| Crystal | Symmetry | Case | Method | Remark | Result | experiment |
|---|---|---|---|---|---|---|
| ordered Ge$_{0.25}$Si$_{0.75}$ | P$\bar{4}$m2 | - | MS2 | - | V/N 20.7 Å³/atom | - |
| TlInNb2S4Se4 | - | sheet | GGA-PBE | doubtful | work function 5.59 eV | - |
| mercury beryllium telluride (HgBe$_5$Te$_6$) | Cm | - | r2SCAN meta-GGA | - | mean bond length between the Be site and its 4 nearest neighbours 2.472 Å | - |
| vanadium bismuth nitride (V$_6$BiN$_2$) | P312 | - | PW91 | - | ΔE$_f$ -0.16 eV per atom | - |
| iron cobalt oxide (FeCoO$_4$) | - | 2D slab, +4% in-plane biaxial strain | r2SCAN meta-GGA | doubtful | work function 7.47 eV | - |
| 15R-ZnS | - | - | GGA-PBE | - | direction-averaged hole mass m$_h$ (harmonic mean) 0.408 m0 | ZnS (phase not stated): hole mass 0.58 m_e |
| ordered Zr$_{0.5}$Hf$_{0.5}$O$_2$ | I$\bar{4}$m2 | - | GGA-PBE | - | ΔE$_f$ -3.51 eV per atom | - |
| ordered Sn$_{0.5}$Si$_{0.5}$C | P3m1 | ε$_{biax}$ = -2.4% in the (0001) plane | RPBE | - | conduction-band effective mass 0.50 m0 | - |
| cobalt chloride (CoCl$_2$) | - | 2D slab, +3.6% in-plane biaxial strain | HSE06 hybrid DFT | - | calculated bandgap energy 4.31 eV | - |
| Mn-Fe-Ni compound MnFeNi$_6$ | P4/mmm | - | DFT-LDA | - | V/N 10.3 Å³/atom | - |
| indium gallium aluminum arsenide (In$_2$GaAlAs$_4$) | Pm | ε$_{biax}$ = +1.5% in the (100) plane | SevenNet-l3i5 (machine-learned potential) | - | V/N 27.2 Å³/atom | - |
| Ta-Mo compound TaMo | I4$_1$/amd | - | GGA-PBEsol | - | ΔE$_f$ -0.09 eV per atom | - |
| rutile SnO$_2$ | P4$_2$/mnm | - | GGA-PBE | - | conduction-band effective mass 0.17 m0 | electron mass 0.3 m_e (density-of-states) |
| In3PAs2 | Imm2 | - | GGA-PBEsol | - | calculated bandgap energy 0.00 eV | In3PAs2 (alloy, F-43m): band gap 0.7 eV (0 K, transmission edge and photoluminescence) |
| gold silver germanide (Au$_2$AgGe) | P$\bar{6}$m2 | - | PET-OMat-S (machine-learned potential) | - | stiffness matrix element C11 76.66 GPa; stiffness matrix element C12 82.94 GPa; stiffness matrix element C13 80.75 GPa; stiffness matrix element C33 130.5 GPa; stiffness matrix element C44 10.58 GPa | - |
| cerium telluride (CeTe) | Fm$\bar{3}$m | ε$_{biax}$ = -1.5% in the (001) plane | GGA-PBEsol | - | density ρ 7.568 g/cc; average nearest-neighbor distance 3.069 Å; shortest Ce–X distance (X in the first shell) 3.069 Å; longest center-to-vertex distance in the Ce coordination polyhedron 3.118 Å; lattice strain Δd/d$_0$ of the (001) planes 0.044 % | - |